formula & symmetry & case & functional & result & measured \\
\hline
LiMgCr4Se8 & F-43m & - & r²SCAN, with independent particles & imaginary part of the film's refractive index at 365 nm 1.35; thin-film refractive index (n) at λ = 365 nm 2.66 & - \\
CdBe4Te5 & I-4 & temperature: 900, bands: hse06, doping: 19 & Boltzmann transport with scattering in proportion to the density of states (r²SCAN's bands fitted to HSE06's, with spin-orbit coupling) & Seebeck coefficient at 900 K and an electron concentration of 10¹⁹ cm⁻³ (scattering rate proportional to the DOS) -403 μV K⁻¹; S (p = 10¹⁹ cm⁻³, T = 900 K, 1/τ ∝ DOS) 343 μV K⁻¹ & - \\
MgBeGe2P4 & I-4 & - & r²SCAN's bands fitted to HSE06's (with spin-orbit coupling) & bandgap of the input band structure (HSE06 with SOC) 1.90 eV & - \\
NiGeSb & Pbca & - & r²SCAN+rVV10 & formation enthalpy -0.16 eV atom⁻¹ & - \\
1T-TiSe2 & P-3m1 & - & PBEsol with the coupling to phonons & Sommerfeld constant γ 3.48 mJ/(mol K²) & - \\
CdZn2S3 & Cmc21 & - & DD-RSH-CAM with spin-orbit coupling & offset of the lowest direct gap above the band gap calculated with DD-RSH-CAM 0.00 eV & - \\
ordered Hg0.2Cd0.8O & I4/m & - & r²SCAN+rVV10 & modulus of rigidity (G) 45 GPa; Young's modulus E 123 GPa & - \\
Pb3Zn2O8 & C2/m & - & DFT-r2SCAN & cell volume per atom 13.5 Å³ per atom & - \\
Ba2Pd & Pnma & - & DFT-PBEsol & min ω_opt(Γ) 24 cm⁻¹; highest Γ-point phonon frequency without LO–TO splitting 97 cm⁻¹; frequency of Ba vibrating in phase with its periodic images 67.6 cm⁻¹ & - \\
ordered Mg0.2Cd0.8S & I-4 & (132) slab & r²SCAN+rVV10 & surface energy per unit area 0.62 J/m^2 & - \\
Cu2CdIn2Se5 & Cm & - & DFT-HSE06 & aa component of the lattice thermal conductivity tensor at room temperature (phonon Boltzmann equation, DFT-HSE06) 4.29 W/mK; lattice thermal conductivity along the b axis at room temperature from the Boltzmann transport equation with HSE06 5.05 W/mK; lattice thermal conductivity along the c axis at room temperature (BTE, HSE06) 4.31 W/mK; phonon mean free path at which the normalized cumulative κL reaches 0.5 (BTE with HSE06, T = 300 K) 192.2 nm; isotropic average of κl at room temperature in the absence of isotopic disorder (HSE06 Boltzmann transport calculation) 4.57 W/mK; fractional four-phonon scattering rate Γ4/Γ_tot of heat-carrying phonons at room temperature from the HSE06 Boltzmann transport equation (BTE) 19.5 % & - \\
CdSc8S4 & I4/m & - & DFT-r2SCAN & r2SCAN London penetration depth λL in the clean limit, including any SOC correction 113 nm; intrinsic coherence length ξ0 (r²SCAN, SOC-corrected where applicable) 823 nm; λ × mean-squared phonon energy from r2SCAN (SOC correction included, if any) 189 meV²; Allen-Dynes logarithmic average frequency ωln (r2SCAN, any SOC correction included) 17.1 meV & - \\
LiTiIrAl & F-43m & - & DFT-r2SCAN & cell volume per atom 14.0 Å³ per atom & - \\
CdZnSeS & R3m & - & an optimally tuned hybrid with spin-orbit coupling & theoretical energy gap 2.04 eV & Cd0.5Zn0.5S0.5Se0.5 (wurtzite, P63mc): band gap = 2.43 eV (film, 300 K, optical transmission) \\
Rb2Ti4O9 & C2/m & gap: own, wavelength: 589, thickness: 500 & r²SCAN with independent particles and r²SCANh's gap, at 589 nm & index of refraction at λ = 589 nm (if hν is below the direct bandgap) 2.09; birefringence at 589 nm (if below the direct band gap) 0.097 & - \\
BaCdPF & P4/nmm & - & DFT-HSE06 & cell volume per atom 22.6 Å³ per atom & - \\